trigonal AlGa3P3Sb in P3m1, -3% (10-10) biaxial strain; GFN1-xTB (tight binding); energy relative to the unstrained cell: 17.55 meV/atom; mean in-plane stress, positive in tension: -4.152 GPa
tetragonal BiInO2 in P4mm; HSEsol; computed band gap: 0.68 eV
LaY3O6 in R3, -1.2% biaxial strain in the (0001) plane; DFT-PBEsol; volume: 14.7 Å³ per atom
trigonal VCrAsP in P3m1, at p = 1.5 GPa; DFT-PBEsol; volume: 13.1 Å³ per atom
TaWMo2 in P2/m; EAM (force field); volume: 16.2 Å³ per atom
tetragonal BiCuOTe in P4/nmm; DFT (r2SCAN); volume: 19.6 Å³ per atom
wurtzite magnesium selenide in P63mc; DFT-PBEsol; bulk modulus: 48 GPa [experimental value: MgSe (Fm-3m): bulk modulus = 62.8 GPa (powder, energy-dispersive X-ray diffraction under pressure)]
ScInAlN3 in P-3m1; PET-OMAD-S (machine-learned potential); volume: 10.6 Å³ per atom
WAsI in P-6m2, at 1 GPa; PBE+D3(BJ); computed band gap: 0.00 eV
cubic GaAgPtMg in F-43m; PET-OMAD-S (machine-learned potential); energy of formation: -0.36 eV per atom
TaSi4C5 in R3m; DFT-PBE; density: 5.205 g/cm³; mean distance to the nearest neighbour: 1.922 Å; lattice constant a: 3.142 Å; lattice constant c: 39.55 Å; mean distance from the Ta site to its 4 nearest neighbours: 2.076 Å
orthorhombic Sn2CuAg5 in Pmm2; DFT-PBE (remark: without LO-TO splitting); top optical phonon: 152 cm⁻¹
rhombohedral SnSi4C5 in R3m, +3% (0001) biaxial strain; WC; hole mass (harmonic mean over directions): 0.618 m_e
zinc-blende GaSb in F-43m, +1.6% biaxial strain in the (110) plane; PBE+D4 (remark: doubtful: the pseudopotential, basis or grid may have caused an error; without LO-TO splitting); top optical phonon: 222 cm⁻¹ [experimental value: unstrained GaSb (zinc blende, F-43m): highest zone-centre phonon = 225.6 cm⁻¹ (Raman scattering)]
GaAsP2, atomically thin sheet, ε = +1.5% along the shortest lattice translation, zero transverse strain; WC (remark: doubtful); electron affinity: 5.36 eV
DyY in P-6m2; DFT (LDA); energy of formation: 0.00 eV per atom
rhombohedral Ni2PdFe in R3m, uniaxially strained by -3% along [0001]; MACE-MPA-0 (machine-learned potential); energy relative to the unstrained cell: 10.65 meV/atom; uniaxial stress, positive in tension: -8.952 GPa
trigonal Sn2SSe3 in P3m1; mBJ; hole mass (harmonic mean over directions): 0.794 m_e
wurtzite aluminium arsenide; DFT (r2SCAN); longitudinal speed of sound in a polycrystal: 6.029 km/s; transverse speed of sound in a polycrystal: 3.433 km/s; elastic Debye temperature: 400.3 K [experimental value: AlAs (F-43m): longitudinal speed of sound = 5.7 km/s (approximate, derived from GaAs/AlAs superlattice line frequencies with elastic model, along growth axis, Raman folded acoustic phonons); AlAs (cubic, F-43m): Debye temperature = 417 K (300 K)]
orthorhombic BiAgZn2O4 in Pmc21; MACE-MPA-0 (machine-learned potential); energy of formation: -0.96 eV per atom
cubic BaTiO3 in Pm-3m; PW91; energy relative to the Amm2 structure: 9.84 meV/atom
cubic K2SnBr6 in Fm-3m, -1% biaxial strain in the (110) plane; DFT-PBE; lowest optical phonon at the zone centre (negative if imaginary): -32.44 cm⁻¹
AlB2N2P in Cm; DFT (LDA); elastic Debye temperature: 701.2 K
rhombohedral GeSb2S4 in R3m; DFT (LDA); computed smallest direct gap: 0.248 eV